Simulation summary

LaP7 (P21/c), Zn on P's site | the study of a defect (r2SCAN, against HSE06's band edges) | defect's formation energy in mid-gap, under the growth that favours it: 2.15 eV
LiHfSe2 (P-3m1) | r2SCAN | shear modulus: 40 GPa | Young's modulus: 97 GPa
MgZr15Si16 (Cm) | r2SCAN | volume: 17.7 Å³ per atom
ZnBe₃Se₄ (P-43m) | r2SCAN | net magnetic moment: 0.00 μB per atom
Sc₂GeO₅ (C2/c) | r2SCAN | bulk modulus: 154 GPa
W₃MoSe₈ (P-6m2) | HSE06 | calculated least direct gap: 1.64 eV
Ba₅Sb₃ (P6₃/mcm), (0001) surface | r2SCAN | surface energy: 0.41 J/m²
Fe₂Ga₂Se₅ (C2/m) | r2SCAN+rVV10 | shear modulus: 21 GPa | Young's modulus: 53 GPa
stannite-type Cu₂ZnSiTe₄ | HSE06 | net magnetic moment: 0.00 μB per atom
Ti2CuSb3 (P-4m2), (001) surface | r2SCAN | surface energy: 0.68 J/m²
Co₂FeGe (P4/mmm), (111) surface, slab: large | RPBE | adsorption energy of C by RPBE: 2.68 eV | adsorption energy of O by RPBE: 0.11 eV | adsorption energy of C less that of O by RPBE: 2.576 eV
ScNbN₂ (P6₃/mmc) | HSE06 | formation energy: -1.80 eV per atom
Ge₇Si (P-43m) | r2SCAN | volume: 22.4 Å³ per atom
PbInO2 (R-3m), (0001) surface | r2SCAN | work function: 2.55 eV
Na₂Hg₂Se₃ (C2/c) | r2SCAN | volume: 27.1 Å³ per atom
CdAs₂ (Pna2₁) | HSE06 | calculated band gap: 1.65 eV [lab value: CdAs2 (tetragonal, I4122): band gap 1.0 eV]
Hf₅N₂ (C2/c), nickel in an interstitial position | r2SCAN | binding energy of one added Ni atom: -0.96 eV | volume that one added Ni atom takes up: 13.5 Å³ | change of the cell's net moment with one Ni atom added: 0.00 μB
LuSF (R-3m) | r2SCAN | volume: 18.3 Å³ per atom [lab value: volume 18.72 Å³/atom (diffraction)]
AlC₄N₂H₄Br₃ (C2/c) | r2SCAN+D4 | shear modulus: 8 GPa | Young's modulus: 19 GPa
BiInSe (Pnma) | r2SCAN+rVV10 | density: 7.27 g/cm³ | energy above competing phases: -17 meV/atom | cohesive energy: 3.08 eV/atom
Mg₄HgSe₅ (R3m) | HSE06 | calculated least direct gap: 1.72 eV | calculated band gap with spin-orbit coupling: 1.60 eV
TaPd₂ (Immm), (110) surface | r2SCAN | work function: 4.78 eV
Ag₂₆HgF₂₇ (Fm-3m) | HSE06 | volume: 15.7 Å³ per atom
Li2CuCoO4 (Imma) | r2SCAN | net magnetic moment: 0.00 μB per atom
LuGaO₃ (P6₃cm) | r2SCAN+rVV10 | density-of-states mass of the electrons: 0.37 mₑ | density-of-states mass of the holes: 15.38 mₑ | electrons' least distance to the next band, among the states near their edge: 1.08 eV | electron mass in the lightest direction: 0.36 mₑ | electron mass in the heaviest direction: 0.40 mₑ | distance from the electrons' edge to the other spin's: 0.00 eV
Cu₁₆MgFe₇Sn₈Se₃₂ (I-42m) | r2SCAN | bulk modulus: 63 GPa
YRh₂ (P6₃/mmc) | r2SCAN+rVV10 | density: 9.37 g/cm³ | energy above competing phases: 35 meV/atom | cohesive energy: 6.06 eV/atom | states at Fermi level: 0.57 per eV per atom
Ba16AsP7O24N8 (Cm) | r2SCANh | calculated band gap: 4.81 eV
Ti₄In₂C (I4₁/amd) | r2SCAN | volume: 16.3 Å³ per atom
YNi₄As₂ (P4₂/mnm), hydrogen in an interstitial position | LDA | binding energy of one added H atom: 0.23 eV | volume that one added H atom takes up: 3.6 Å³ | change of the cell's net moment with one H atom added: 0.00 μB
SrCaTiNbO6 (F-43m) | r2SCAN+rVV10 | bulk modulus: 184 GPa
Cs₁₆Ag₈BiSc₇Br₄₈ (Fm-3m) | HSEsol | formation energy: -1.64 eV per atom